{"compound": "NbCuO₃", "space_group": "C2/m, #12", "system": "W_Cu", "method": "the study of a defect (r2SCAN, against HSE06's band edges)", "E_f(defect) at EF = (EV + EC)/2 for the most favorable chemical potentials [eV]": 5.15}
{"compound": "tetragonal copper cadmium germanium selenide", "method": "HSE06", "ΔHf [eV per atom]": -0.47}
{"compound": "Ni₂Mg", "space_group": "Fd3̄m, #227", "system": "(1 1 0) facet", "method": "r2SCAN+rVV10", "surface energy per unit area [J m⁻²]": 2.10}
{"compound": "Nb5S2", "space_group": "I4/mmm", "method": "rev-vdW-DF2", "ΔHf [eV per atom]": -0.61}
{"compound": "Hf₅BN₄", "space_group": "I4/m, #87", "method": "r2SCAN+rVV10", "cell volume per atom [Å3/atom]": 11.9}
{"compound": "SnCaTeO₆", "space_group": "P312, #149", "method": "a hybrid's calculation of manganese's light (HSE06 ΔSCF on r2SCAN+U's structure, scaled to measurement)", "Eem(Mn²⁺) [eV]": 2.466}
{"compound": "Sr2AlGe3", "space_group": "Pnma", "system": "(201) surface", "method": "r²SCAN", "surface energy per unit area [J m⁻²]": 0.74}
{"compound": "pyrochlore Cr₂Y₂O₇", "method": "r²SCAN", "cell volume per atom [Å3/atom]": 11.2}
{"compound": "Al₂Ti₅C₃ MAX phase", "method": "r²SCAN", "density [g/cm3]": 4.16, "energy relative to competing phases [meV per atom]": 0, "atomisation energy per atom [eV per atom]": 6.18, "DOS(EF) [per eV per atom]": 0.31}
{"compound": "Zr35Ti36FeAl36", "space_group": "R-3m", "method": "r²SCAN", "ΔHf [eV per atom]": -0.35}
{"compound": "Ti5Cu3", "space_group": "P4/mmm", "system": "(001) surface", "method": "r²SCAN", "surface energy per unit area [J m⁻²]": 1.85}
{"compound": "10H-silicon carbide", "space_group": "P3m1, #156", "method": "HSE06", "high-frequency dielectric constant": 6.45, "frequency of the softest optical mode at the Brillouin-zone center [cm^-1]": 94, "highest Γ-point phonon frequency including LO–TO splitting [cm^-1]": 995, "measured": "SiC (α): electronic permittivity = 6.7 (from n squared)"}
{"compound": "SrZn11", "space_group": "I41/amd", "method": "r²SCAN", "net spin moment [μB per atom]": 0.00}
{"compound": "Pt₃Si₂", "space_group": "Cmcm, #63", "system": "Arᵢ", "method": "r²SCAN", "remark": "with the framework broken", "Eb of one added Ar atom [eV]": -5.35}
{"compound": "FeHfP", "space_group": "Pnma, #62", "method": "r2SCAN+rVV10", "shear elastic modulus [GPa]": 112, "Young's modulus [GPa]": 277}
{"compound": "arsenic pentaselenide", "space_group": "Fdd2, #43", "method": "HSE06", "theoretical minimum direct band gap [eV]": 2.47, "theoretical SOC-corrected band gap [eV]": 2.41}